Simulation summary

SnSiGe2 in P-4m2, -1% uniaxial strain along [100]
functional: LDA
volume per atom: 23.9 A^3/atom

Ge2BiIn3Se8 in C222
functional: GGA-PBE
E_f: -0.28 eV per atom

Al2TaNbO8 in Cm
functional: GGA-PBE
volume per atom: 12.3 A^3/atom

2H-AlP, -2.4% biaxial strain in the (11-20) plane
functional: MACE-MPA-0+D3(BJ) (machine-learned potential)
remark: without LO-TO splitting
maximum zone-center phonon frequency (no LO-TO splitting): 435 cm^-1

MoCo2B4 in Immm, -1% uniaxial strain along [001]
functional: GGA-PBE
distance from B to its farthest first-shell neighbor: 2.055 angstrom
average strain perpendicular to the loading direction: 0.249 %

InSbSe3 in Cm, at 0.5 GPa
functional: HSE06
calculated E_g^dir: 1.658 eV
experimental value: InSbSe3 (Pnma) at ambient pressure: band gap = 0.92 eV (optical measurement)

InB7N8 in Imm2
functional: PET-OMAD-S (machine-learned potential)
remark: doubtful: it includes the strain energy of another functional's geometry
E_f: -0.55 eV per atom

K2TiWO6 in P4/mmm
functional: GGA-PBEsol
volume per atom: 12.0 A^3/atom

SrFCl in P4/nmm, on the lattice of BaFCl
functional: GLLB-SC
remark: doubtful
orientationally averaged effective hole mass (harmonic average): 2.925 m0

CsLuF4 in R-3m
functional: PET-MAD-S 1.6 (machine-learned potential)
volume per atom: 17.7 A^3/atom

Sn2CO6 in C222, at 3 GPa
functional: HSE06@PBE
calculated band gap: 3.44 eV

PbCdS2 in P4/mmm
functional: LDA
average DOS within approximately ±0.2 eV of the Fermi level: 0.153 states/eV per atom
mean magnitude of the group velocity on the Fermi surface: 6.771 10⁵ m/s
Hill shear modulus: 34.54 GPa
modulus of elasticity (Hill average): 89.61 GPa
second-order elastic constant C11: 117.4 GPa
second-order elastic constant C12: 74.53 GPa

hexagonal Pd2Ge in P-62m, +4.5% biaxial strain in the (10-10) plane
functional: GGA-PBE
average DOS within approximately ±0.2 eV of the Fermi level: 0.245 states/eV per atom

Co2PtSi6 in Immm
functional: GGA-PBE
E_f: -0.47 eV per atom

RuIrBr6 in P-31m
functional: LDA
remark: doubtful
average DOS within approximately ±0.2 eV of the Fermi level: 0.276 states/eV per atom

α-Sn in Fd-3m
functional: GFN1-xTB (tight binding)
volume per atom: 34.4 A^3/atom
experimental value: volume = 34.19 Å³/atom (diffraction)

LiGd4Sn15 in R-3m
functional: PBE+U
volume per atom: 26.5 A^3/atom

Ge2HfTiO6 in Fm-3m
functional: RPBE
conduction-band effective mass: 0.28 m0

ZrVN2 in Imm2
functional: r²SCAN
remark: doubtful: it includes the strain energy of another functional's geometry
E_f: -1.36 eV per atom

Sb8Se6Te5S, two-dimensional structure
functional: LDA
remark: doubtful
IP: 4.67 eV

NbSSe in R3m
functional: optB88-vdW
second-order elastic constant C13: 11.07 GPa
second-order elastic constant C33: 51.73 GPa
second-order elastic constant C44: 9.37 GPa
Poisson's ratio (Voigt–Reuss–Hill average): 0.278

TiC in P6_3mc
functional: r²SCAN
remark: without LO-TO splitting
maximum zone-center phonon frequency (no LO-TO splitting): 870 cm^-1

Mg2Si in Fm-3m
functional: GGA-PBEsol
isotropic aggregate V_P: 7.657 km s⁻¹
transverse sound velocity v_t of the polycrystalline aggregate: 4.790 km s⁻¹
elastic Debye temperature θ_D: 568.8 K
experimental value: Debye temperature = 570 K (from elastic constants, resonant ultrasound)

ordered Mg0.5Zn0.5O in P3m1, P3m1 order with 17% unlike pairs
functional: MACE-MPA-0 (machine-learned potential)
total energy with respect to the P3m1 configuration with 33% unlike-atom pairs: 2.029 meV atom⁻¹

Ru2Cu3 in R-3m, -0.5% biaxial strain in the (0001) plane
functional: GGA-PBEsol
a: 2.613 angstrom
c: 31.40 angstrom
ρ: 10.54 g/cm³
mean nearest-neighbour distance: 2.536 angstrom
smallest first-neighbour distance of ruthenium: 2.570 angstrom
distance from Ru to its farthest first-shell neighbor: 2.654 angstrom

θ-TaN
functional: PET-MAD-S 1.6 (machine-learned potential)
E_f: -1.34 eV per atom
experimental value: TaN (phase not stated): formation enthalpy = -58.2 kcal/mol (298 K)

ZrSiC2 in P6_3mc
functional: GGA-PBEsol
orientationally averaged effective hole mass (harmonic average): 0.743 m0

ordered In0.5Ga1.5O3 in Cm, +3.6% biaxial strain in the (100) plane
functional: GGA-PBE
volume per atom: 11.8 A^3/atom

AuCrTe2 in P-3m1
functional: LAK
average DOS within approximately ±0.2 eV of the Fermi level: 0.324 states/eV per atom
mean magnitude of the group velocity on the Fermi surface: 5.348 10⁵ m/s
spin polarization P close to the Fermi level: 34.84 %
largest local magnetic moment (spin contribution): 3.558 μ_B

CuZnSSe in P3m1
functional: GGA-PBE
volume per atom: 20.6 A^3/atom

Si2GeO6 in C222, +2% biaxial strain in the (001) plane
functional: GGA-PBEsol
remark: doubtful
orientationally averaged effective hole mass (harmonic average): 2.599 m0

ReRh in P4/mmm
functional: vdW-DF-C09
average DOS within approximately ±0.2 eV of the Fermi level: 0.923 states/eV per atom
mean magnitude of the group velocity on the Fermi surface: 5.255 10⁵ m/s